Formula; Symmetry; Case; Theory; Remark; Result; measured
Ag3AlGa2S6; P31c; +1.6% uniaxial strain along [11-20]; r2SCAN meta-GGA; -; "cell length c 13.65 angstrom; theoretical density 5.028 g/cc; ⟨dNN⟩ 2.417 angstrom; minimum first-shell coordination distance d_min of Ag 2.418 angstrom; longest Ag–neighbour distance in the first coordination sphere 2.778 angstrom; average lateral strain -0.496 %"; -
SrInAlF₆; P312; -; GGA-PBEsol; -; conduction-band effective mass 0.89 m₀; -
Rb₃TaTe₄; I4̄3m; -; r2SCAN meta-GGA; -; V/N 43.6 A^3/atom; -
K₃Tl₃H₄F₂; C2; in the unit cell of Cs₃K₃H₄F₂; r2SCAN meta-GGA; -; "⟨dNN⟩ 2.274 angstrom; ⟨dNN⟩ (Tl site, 6-fold coordination) 3.003 angstrom"; -
CuAl₃P₂Se₂; P4̄m2; -; r2SCAN meta-GGA; -; calculated E_gap 1.20 eV; -
Mg₄BiSe₂Cl; I4/mmm; -; MACE-MPA-0 (machine-learned potential); -; V/N 23.1 A^3/atom; -
HfTi₅Sn₄; P4/m; biaxially strained by +0.75% in the (001) plane; r2SCAN meta-GGA; -; strain perpendicular to the (001) plane -0.788 %; -
Nb3Co4Al; P4/mmm; -; MACE-MPA-0 (machine-learned potential); -; formation energy -0.25 eV atom⁻¹; -
Ni₂Se₃; R3̄m; in the unit cell of Pt₂Se₃; DFT-LDA; -; calculated E_gap 0.00 eV; -
Ga₂InPAs₂; Imm2; -; GGA-PBEsol; -; orientationally averaged effective hole mass (harmonic average) 0.083 m₀; -
MnAu9Pt2; P4/mmm; -; GGA-PBEsol; -; "theoretical density 18.70 g/cc; ⟨dNN⟩ 2.841 angstrom; cell length a 4.043 angstrom; cell length c 12.05 angstrom; ⟨dNN⟩ (Pt site, 12-fold coordination) 2.859 angstrom"; -
potassium lithium molybdate (KLiMoO₄); I4̄; -; HSE03; -; calculated direct gap Eg,dir 6.026 eV; -
Ni₅In; Cmmm; without spin polarization; r2SCAN meta-GGA; -; V/N 11.9 A^3/atom; -
Ir₃NiSi₂; Ibam; -; HSE06 hybrid DFT; doubtful: it includes the strain energy of another functional's geometry; energy per atom referenced to the P4̄m2 atomic arrangement 7.586 meV per atom; -
inverse perovskite Ti₃AlN; -; +2.4% axial strain in the [001] direction; BLYP; -; "energy relative to the unstrained structure -0.325 meV per atom; stress along the uniaxial loading direction (positive for tension) 0.310 GPa"; -
Mn₃IrRhS₈; Cm; under 4 GPa pressure; PBEsol+DMFT; -; "max. long-lived d moment (PM state) 4.130 μ_B; largest instantaneous d-shell magnetic moment 4.217 μ_B"; -
RuCuAl₂; P4/mmm; -; GGA-PBEsol; -; Debye temperature derived from elastic moduli 509.3 K; -
C4H3F2N; Pbca; -; DD-RSH-CAM; -; calculated direct gap Eg,dir 6.779 eV; -
HgIn₄P₄S; R3m; -; r2SCAN meta-GGA; -; formation energy -0.36 eV atom⁻¹; -
MnFe₂Co₂; Fmm2; -; GGA-PBEsol; -; calculated E_gap 0.00 eV; -
C₁₄H₈Se₂; Pbca; -; HSE06+D3; -; V/N 11.9 A^3/atom; volume = 11.95 Å³/atom (293 K, diffraction)
La₂Sc₃LuO₉; P3m1; -; r2SCAN meta-GGA; -; formation energy -3.66 eV atom⁻¹; -
TiCo₄Pt; F4̄3m; biaxially strained by -0.5% in the (111) plane; EAM (force field); -; "energy relative to the unstrained structure 0.673 meV per atom; average in-plane stress (tensile positive) -1.732 GPa"; -
AlVNb₂O₈; Cm; ferromagnetic (001) planes stacked antiferromagnetically; TM; -; net spin moment 0.00 μ_B/atom; -
silver selenogallate (AgGaSe₂); Aem2; -; r2SCAN meta-GGA; -; "theoretical density 5.547 g/cc; ⟨dNN⟩ 2.441 angstrom; cell length a 8.450 angstrom; lattice parameter b 8.310 angstrom; cell length c 11.44 angstrom"; AgGaSe2 (chalcopyrite, I-42d): density = 5.7 g/cm³ (298 K)
CaAgGa₃; I4mm; in the unit cell of BaAgGa₃; PBEsol+SOC; -; density of electronic states g(E) within roughly 0.2 eV on either side of the Fermi level 0.384 states/eV per atom; -
CrZn₁₂; Im3̄; -; HSE06 hybrid DFT; not the ground state; net spin moment 0.30 μ_B/atom; -
Sc₃Hf₂ZrRu₃Ir₃; Imm2; biaxially strained by -0.75% in the (010) plane; r2SCAN meta-GGA; -; "density of electronic states g(E) within roughly 0.4 eV on either side of the Fermi level 0.279 states/eV per atom; energy relative to the unstrained structure 1.979 meV per atom; average in-plane stress (tensile positive) -2.577 GPa"; -
Ta₂NbMo₃; I4/mmm; biaxially strained by -1.5% in the (001) plane; r2SCAN meta-GGA; -; "cell length a 4.481 angstrom; cell length c 19.58 angstrom; theoretical density 12.55 g/cc; ⟨dNN⟩ 2.769 angstrom; minimum first-shell coordination distance d_min of Nb 2.769 angstrom; longest Nb–neighbour distance in the first coordination sphere 2.773 angstrom"; -
BaFePdP₂; F222; in the unit cell of BaFeNiP₂; GGA-PBEsol; -; "density of electronic states g(E) within roughly 0.4 eV on either side of the Fermi level 0.743 states/eV per atom; ν_VRH 0.280; aggregate compressional wave velocity VP 5.347 km/s; polycrystalline transverse sound velocity 2.957 km/s; Debye temperature derived from elastic moduli 377.9 K"; -
Ni₅AgCu₄Sb₂; Cm; -; r2SCAN meta-GGA; -; density of electronic states g(E) within roughly 0.4 eV on either side of the Fermi level 0.513 states/eV per atom; -
EuCuSF; P4/nmm; -; SevenNet-l3i5 (machine-learned potential); -; formation energy -2.04 eV atom⁻¹; -